Calculations on K$_6$SO$_5$ [P31m, trigonal] with DFT (LDA) yield a V/N of 18.3 A^3/atom.

With PBE+D3(BJ), we obtain for SbInSe$_2$Te [Cm, monoclinic] a V/N of 27.2 A^3/atom.

Calculations on PbSi$_2$GeSn$_2$ [P3m1, trigonal] with PET-OMat-S (machine-learned potential) yield a V/N of 29.7 A^3/atom.

Calculations on tetragonal scheelite bismuth orthovanadate [I4$_1$/a, tetragonal] with PET-OMat-S (machine-learned potential) yield a V/N of 13.2 A^3/atom. As measured, BiVO4 (Pbcn) has a volume of 13.44 Å³/atom (diffraction).

With DFT-PBEsol, we obtain for NbTiSi$_4$ [Amm2, orthorhombic] a V/N of 14.3 A^3/atom.

Calculations on ordered Zr$_{0.5}$Ti$_{0.5}$O$_2$ [P2$_1$, monoclinic] with DFT (LDA) yield a V/N of 10.3 A^3/atom.

With PBE+D3(BJ), we obtain for ordered In$_{0.75}$Ga$_{0.25}$Se [Cm, monoclinic] a V/N of 27.9 A^3/atom.

With DFT-PBEsol, we obtain for HfTa3Se7O [Pmm2] a V/N of 22.5 A^3/atom.

Calculations on W$_2$Ta$_2$C$_3$N [Fmm2, orthorhombic] with MACE-MPA-0 (machine-learned potential) yield a V/N of 10.7 A^3/atom.

Calculations on VMoPt4 [C2/m] with MACE-MPA-0 (machine-learned potential) yield a V/N of 15.1 A^3/atom.

Calculations on GeSb$_2$Se$_4$ [R3m, rhombohedral] with rev-vdW-DF2 yield a V/N of 26.0 A^3/atom.

Calculations on TiGeO$_4$ [I4$_1$/a, tetragonal] with DFT-PBEsol yield a V/N of 9.4 A^3/atom.